DFT results

Zn4SSeTe2 (P3m1, #156) by PET-OMat-S (machine-learned potential) -> bulk modulus 50 GPa
ZrScPb2 (Pmmm, #47) by PET-OMat-S (machine-learned potential) -> bulk modulus 65 GPa
BaBeS4 (P21/c, #14) by PET-MAD-S 1.6 (machine-learned potential) -> bulk modulus 48 GPa
CsNbO3 (P4mm) by MACE-MPA-0 (machine-learned potential) -> bulk modulus 57 GPa
In2PSb (P-4m2) by MACE-MPA-0+D3(BJ) (machine-learned potential) -> bulk modulus 54 GPa
Ga5NAs4 (R3m) by PET-OMat-S (machine-learned potential) -> bulk modulus 66 GPa
PbHgSSe (P4/mmm) by GGA-PBEsol -> bulk modulus 61 GPa
Cu (Fm-3m) by SevenNet-0 (machine-learned potential) -> bulk modulus 143 GPa; vs expt.: bulk modulus = 140 GPa (fcc)
RuAl (Pm-3m, #221), fixed NiAl cell by SevenNet-l3i5 (machine-learned potential) -> bulk modulus 313 GPa; vs expt.: unstrained RuAl (Pm-3m): bulk modulus = 208 GPa (polycrystal, experimental column of Table 8)
Pb4C3Ge (P-43m, #215) by MACE-MPA-0 (machine-learned potential) -> bulk modulus 66 GPa
ZrCoGe2 (Pmc21, #26) by PET-OMat-S (machine-learned potential) -> bulk modulus 116 GPa
ZrTiS4 (P-3m1, #164) by SevenNet-l3i5+D3(BJ) (machine-learned potential) -> bulk modulus 42 GPa
As2Se5 (Fdd2) by rev-vdW-DF2 (remark: doubtful: it relaxed to a cell whose proportions differ from the given one's by over 8%) -> bulk modulus 8 GPa
Ba2ZrPbO6 (Fm-3m, #225) by MACE-MPA-0 (machine-learned potential) -> bulk modulus 130 GPa
Li2NiP2O7 (Imma) by PET-OMat-S (machine-learned potential) -> bulk modulus 31 GPa
AgInSn (P3m1) by SevenNet-l3i5 (machine-learned potential) -> bulk modulus 50 GPa
LiNO3 (R-3c) by MACE-MPA-0 (machine-learned potential) -> bulk modulus 43 GPa; vs expt.: bulk modulus = 40 GPa
Co2IrSi6 (P-3m1, #164) by PET-OMat-S (machine-learned potential) -> bulk modulus 142 GPa
ThRu2Ge2 (I4/mmm, #139) by SevenNet-0 (machine-learned potential) -> bulk modulus 144 GPa
AlSb (F-43m), on the lattice of GaSb by rev-vdW-DF2 -> bulk modulus 49 GPa; vs expt.: unstrained AlSb (zincblende, F-43m): bulk modulus = 59 GPa
Cu4BiAs3S4 (Pm) by SevenNet-l3i5 (machine-learned potential) -> bulk modulus 55 GPa
Li4ReO4 (I4/m) by CHGNet 0.3.0 (machine-learned potential) (remark: doubtful: it relaxed to a cell whose proportions differ from the given one's by over 8%) -> bulk modulus 124 GPa
FePtPd3Ni3 (P-4m2, #115) by SevenNet-0 (machine-learned potential) -> bulk modulus 189 GPa
zinc-blende InP (F-43m) by PBE+D3(BJ) -> bulk modulus 65 GPa; vs expt.: bulk modulus = 72.5 GPa
Ag4PdCoSn2 (Pm) by SevenNet-l3i5 (machine-learned potential) -> bulk modulus 105 GPa
CuZnO2 (Ima2) by SevenNet-0 (machine-learned potential) -> bulk modulus 131 GPa
InGa2Sb3As2P4 (P1, #1) by PET-MAD-S 1.6 (machine-learned potential) -> bulk modulus 46 GPa
WTaSi2 (Pmc21) by MACE-MPA-0 (machine-learned potential) -> bulk modulus 216 GPa
Ni (Fm-3m, #225) by GGA-PBE (remark: doubtful) -> bulk modulus 197 GPa; vs expt.: bulk modulus = 190 GPa (adiabatic)
Cu2IrAg (C2/m, #12) by SevenNet-l3i5 (machine-learned potential) -> bulk modulus 157 GPa
MgTiTa2O8 (P2) by MACE-MPA-0 (machine-learned potential) -> bulk modulus 156 GPa
ScZn3B (Pm-3m, #221) by GGA-PBEsol -> bulk modulus 104 GPa